{"compound": "orthorhombic KLaF4", "space_group": "Pnma", "method": "r2SCAN", "elongation of the equilibrium shape": 1, "flatness of the equilibrium shape": 1.23, "share of the equilibrium shape on its main form of face [%]": 27, "mean surface energy of the equilibrium shape [J/m²]": 0.50, "formation energy of a 5 nm particle [eV per atom]": -3.961, "sphericity of the equilibrium shape": 0.93}
{"compound": "1T''-VTe2", "system": "(20-1) surface plane", "method": "r2SCAN+rVV10", "surface energy [J/m²]": 0.23}
{"compound": "AsSBr", "space_group": "P21/c", "system": "(001) surface", "method": "r2SCAN+rVV10", "surface energy [J/m²]": 0.22}
{"compound": "tetragonal Ni2Sn5", "space_group": "I4/m", "method": "r2SCAN", "magnetic moment [μB per atom]": 0.00}
{"compound": "triclinic ordered Cs3In0.5Ga0.5Nb4W4O24", "space_group": "P1", "system": "gap: HSE06, wavelength: 589, thickness: 500", "method": "r2SCAN+U with independent particles and HSE06's gap, at 589 nm", "refractive index at 589 nm, if that lies below the direct gap": 2.28, "birefringence at 589 nm, if that lies below the direct gap": 0.063}
{"compound": "tetragonal BaZnAsF", "space_group": "P4/nmm", "method": "r2SCAN+rVV10", "volume [Å³ per atom]": 21.0}
{"compound": "tetragonal TiSiSe", "space_group": "P4/nmm", "method": "r2SCAN+rVV10", "volume [Å³ per atom]": 16.2}
{"compound": "tetragonal La2Pd2Bi", "space_group": "P4/mbm", "method": "r2SCAN", "density [g/cm³]": 9.11, "energy above competing phases [meV/atom]": 71, "cohesive energy [eV/atom]": 4.64, "states at Fermi level [per eV per atom]": 0.71}
{"compound": "ZnI2", "space_group": "P-3m1", "system": "Te on I's site", "method": "the study of a defect in HSE06 (on r2SCAN+rVV10's structures)", "defect's donor level by HSE06, below the conduction-band bottom [eV]": 1.61, "defect's acceptor level by HSE06, above the valence-band top [eV]": 1.26, "defect's deepest level by HSE06, from the nearer band edge [eV]": 1.26}
{"compound": "Ca3N4", "space_group": "C2/m", "method": "r2SCAN", "formation energy [eV per atom]": -0.73}
{"compound": "BaGaThN3", "space_group": "C2/c", "method": "r2SCAN+rVV10", "formation energy [eV per atom]": -1.24}
{"compound": "Cu2HgSnSeS3", "space_group": "Cm", "method": "r2SCAN", "volume [Å³ per atom]": 22.1}
{"compound": "orthorhombic Cs2NaAlAs2", "space_group": "Ibam", "system": "(010) surface plane", "method": "r2SCAN+rVV10", "semilocal ionisation energy [eV]": 1.63, "semilocal electron affinity [eV]": -0.11}
{"compound": "orthorhombic ZrPtSi", "space_group": "Pnma", "system": "(210) surface plane", "method": "r2SCAN", "work function [eV]": 4.32}
{"compound": "CuInHfSe3", "space_group": "Cmcm", "method": "HSE06", "theoretical least direct gap [eV]": 0.94, "theoretical band gap with spin-orbit coupling [eV]": 0.94}
{"compound": "monoclinic MnSbS2Br", "space_group": "C2/m", "method": "r2SCAN+rVV10", "formation energy [eV per atom]": -0.78}
{"compound": "monoclinic CuPd(NO3)4", "space_group": "P21", "method": "r2SCAN+U+rVV10", "bulk modulus [GPa]": 16}
{"compound": "half-Heusler TiRuSb", "space_group": "F-43m", "method": "r2SCAN", "largest atomic moment [μB]": 0.55, "magnetisation [T]": 0.18, "size of the spin polarisation at Fermi level [%]": 48, "lead of parallel spins over the best other order [meV per magnetic atom]": 15}
{"compound": "orthorhombic Ti22Ta2O49", "space_group": "Pmm2", "system": "neutral O vacancy (V_O)", "method": "r2SCAN+U", "change of the net moment by a vacancy [μB]": 0.00}
{"compound": "tetragonal Al2CS", "space_group": "P-4m2", "system": "(101) surface plane", "method": "r2SCAN", "remark": "may be polar", "surface energy [J/m²]": 1.44}
{"compound": "CaB3N4H", "space_group": "P21/c", "method": "r2SCAN", "magnetic moment [μB per atom]": 0.00}
{"compound": "monoclinic CsW2O6F", "space_group": "C2", "system": "(001) surface plane", "method": "r2SCAN+rVV10", "ionization energy [eV]": 6.89}
{"compound": "CaBe2N2", "space_group": "P21/c", "measured": "CaBe2N2 (I4/mcm): volume = 10.64 Å³/atom (diffraction)", "method": "HSEsol", "volume [Å³ per atom]": 10.7}
{"compound": "orthorhombic La3InO6", "space_group": "Cmc21", "method": "r2SCAN", "volume [Å³ per atom]": 16.5}